## Ca1 O3 Ti1 (R-3c)
B3LYP results
calculated direct band gap: 4.13 eV
D_calc: 3.97 g cm⁻³
energy above the lowest-energy combination of other phases: 22 meV/atom
expt.: Ca1 O3 Ti1 (orthorhombic perovskite, Pnma): smallest direct gap 3.5 eV (Gamma-Gamma, approximate); Ca1 O3 Ti1 (perovskite, Pnma): density 4020 kg/m³

## S1 Si1 Te1 (P21/c)
r2SCAN+D4 results
largest principal value of the lattice thermal conductivity tensor at room temperature from r²SCAN with van der Waals interactions: 3.1 W/(m K)

## betaII-Li3VO4
r2SCAN results
G: 36 GPa
tensile modulus: 93 GPa

## O2 Rb2 Sn1 (P-1)
r2SCAN+rVV10 results
magnetic moment per atom: 0.00 μB per atom

## ordered ZnSe0.2S0.8 (I-4)
HSEsol results
calculated direct band gap: 3.08 eV
calculated band gap including spin-orbit coupling: 3.02 eV
D_calc: 4.47 g cm⁻³
energy above the lowest-energy combination of other phases: 4 meV/atom

## Al2 S3 (P-3m1)
HSE06+D3 results
average volume per atom: 17.6 Å3/atom

## Fe2 Zn3 (I4/mmm)
r2SCAN+rVV10 results
D_calc: 7.90 g cm⁻³
energy above the lowest-energy combination of other phases: 41 meV/atom
crystal binding energy relative to isolated atoms: 2.95 eV per atom
DOS at E_F: 0.45 per eV per atom

## Ba3Gd2O7 (I4/mmm)
r2SCAN results
average volume per atom: 17.8 Å3/atom

## GaTaO4 (Pnc2)
r2SCAN results
magnetic moment per atom: 0.00 μB per atom

## Al2 Se3 (Cc)
HSE06 results
average volume per atom: 25.4 Å3/atom
expt.: volume 24.63 Å³/atom (diffraction)

## Fe7 Ni1 (Im-3m)
r2SCAN, for the best-conducting or the mean polarisation results
lowest plasmon energy (best-conducting or mean polarization): 7.14 eV

## Mn2Cr3O12 (P21/c)
r2SCAN results
average volume per atom: 13.7 Å3/atom

## N2 Ti1 Zr2 (Immm), double counting: following, bands: r2scan, kelvin: 600, wavelength: 633
r2SCAN+DMFT at 600 K with no U on the anions results
calculated paramagnetic-state gap in the dynamical mean-field theory calculation of optical properties: 0.0 eV
reflectivity at 633 nm (DMFT): 55 %
α(633 nm) from DMFT: 64.2 per μm
DMFT optical conductivity integrated up to 0.5 eV, normalized to the band-structure value: 100 %
solar absorptivity of the planar metal surface from dynamical mean-field theory: 43 %
visible light transmittance of a 10 nm film (DMFT): 26.2 %

## delafossite CuFeO2
r2SCAN+U with independent particles and r2SCAN+U's gap results
ion-clamped dielectric constant within the independent-particle approximation (IPA): 6.75
optical absorption coefficient α at 589 nm: 9.93 per μm
maximum theoretical power conversion efficiency (PCE) of a solar absorber layer 30 nm thick: 11.34 %

## GdNi (Cmcm), transition: Curie
r2SCAN+U linear response results
T_C^MFA (linear response): 270 K
Weiss constant θ from linear-response J_ij: 270 K
magnon bandwidth from linear-response theory: 27 meV
spin stiffness D from linear-response theory: 62 meV Å²
expt.: Curie-Weiss temperature 77 K

## B1 In4 N3 Ti8 (P-3m1)
Boltzmann equation in r2SCAN results
remark: without scattering by electrons; metallic, and in good metals electrons carry most of the heat; the lattice part leaves out scattering by electrons, so may be too high
lattice thermal conductivity anisotropy κ_max/κ_min at room temperature (r2SCAN): 2.33
lowest directional κ_L at room temperature (r2SCAN): 7.54 W/(m K)
r2SCAN BTE lattice thermal conductivity at room temperature, averaged over x, y and z: 14.21 W/(m K)

## C1 In1 Zr3 (Pm-3m)
r2SCAN results
G: 79.9 GPa
tensile modulus: 201 GPa

## Ag2 S4 Sn1 Zn1 (I-4)
HSE06 with spin-orbit coupling where it matters, over all directions results
m_e*: 0.20 m₀

## RbReO4 (I41/a)
r2SCAN results
calculated direct band gap: 4.72 eV

## K4 O4 Th1 (P-1)
r2SCAN results
G: 10 GPa
tensile modulus: 26 GPa

## AgZn2InS4 (I-4)
HSE06 results
ΔE_f: -0.75 eV per atom

## rock-salt ScS (Fm-3m)
r2SCAN results
lowest principal value of ρ_e-ph at room temperature from the r2SCAN functional: 31.75 μΩ·cm
resistivity anisotropy ρ_max/ρ_min (r2SCAN): 1.00
phonon-limited resistivity at 77 K from the Ziman formula (r2SCAN): 5.37 μΩ·cm
r2SCAN relative temperature coefficient of the electron-phonon resistivity, d(ln ρ)/dT, at room temperature: 0.358 % per K
r2SCAN Drude scattering time τ at room temperature: 3.4 fs
ħω_p (r²SCAN): 6.70 eV

## Bi1 Br2 Nd1 O2 (P4mm)
HSE06 results
remark: 4f levels left out
calculated direct band gap: 3.61 eV

## Zr5Co4Ni (P4/mmm)
r2SCAN, with independent particles results
imaginary refractive index k of the film at 365 nm: 2.55
n_film(365 nm): 3.12